Crystal & Space group & System & Functional & Remark & Result & experimental value \\
\hline
cubic ordered Ta0.75Nb0.25 & Fm-3m & - & SCAN & - & electronic density of states near the Fermi level (within about 0.4 eV) 1.299 states/eV per atom & - \\
monoclinic HfWTi2O8 & Pm & scandium substitutional on titanium (site 1 of 2), site fraction 1/8 & DFT-PBEsol & doubtful & electronic density of states near the Fermi level (within about 0.4 eV) 0.174 states/eV per atom & - \\
Ba4Si5Ge3 & C2 & - & DFT-PBE & - & electronic density of states near the Fermi level (within about 0.4 eV) 0.318 states/eV per atom & - \\
beta-FeB & Pnma & - & DFT-r2SCAN & - & electronic density of states near the Fermi level (within about 0.4 eV) 0.566 states/eV per atom; spin polarisation near the Fermi level -38.98 %; largest single-site spin moment (m_max) 2.002 μ_B & ordered moment 1.1 μB (for Fe, 4 K, magnetisation) \\
AlB2-type titanium diboride & - & - & DFT-PBEsol & - & electronic density of states near the Fermi level (within about 0.4 eV) 0.124 states/eV per atom & - \\
Ba2Ag2CS & P-6m2 & As substituting for C, 1 in 4 & DFT-PBE & doubtful & electronic density of states near the Fermi level (within about 0.4 eV) 0.283 states/eV per atom & - \\
trigonal AuSb2GaTe5 & P3m1 & neutral gold vacancy, 36-atom supercell & r2SCAN+rVV10 & - & electronic density of states near the Fermi level (within about 0.4 eV) 0.389 states/eV per atom & - \\
orthorhombic Au3Cu3Sn2 & Amm2 & zinc substitutional on gold (site 2 of 2), 16.7% Zn substitution & LDA (VWN) & - & electronic density of states near the Fermi level (within about 0.4 eV) 0.291 states/eV per atom & - \\
orthorhombic PdNiSi2 & Pmc2_1 & neutral palladium-on-nickel antisite, 32-atom supercell & DFT-r2SCAN & - & electronic density of states near the Fermi level (within about 0.4 eV) 0.266 states/eV per atom & - \\
orthorhombic ordered Ta0.5Nb0.5WS4 & Imm2 & neutral tungsten vacancy, 24-atom supercell & DFT-r2SCAN & - & electronic density of states near the Fermi level (within about 0.4 eV) 0.466 states/eV per atom & - \\
cubic dysprosium dialuminide & Fd-3m & mercury substitutional on aluminum, 25% Hg substitution & DFT-PBE & doubtful & electronic density of states near the Fermi level (within about 0.4 eV) 1.625 states/eV per atom; spin polarisation near the Fermi level -62.82 % & - \\
Heusler Ni2ZnGe & - & neutral zinc vacancy, 32-atom supercell & DFT (LDA) & - & electronic density of states near the Fermi level (within about 0.4 eV) 0.547 states/eV per atom & - \\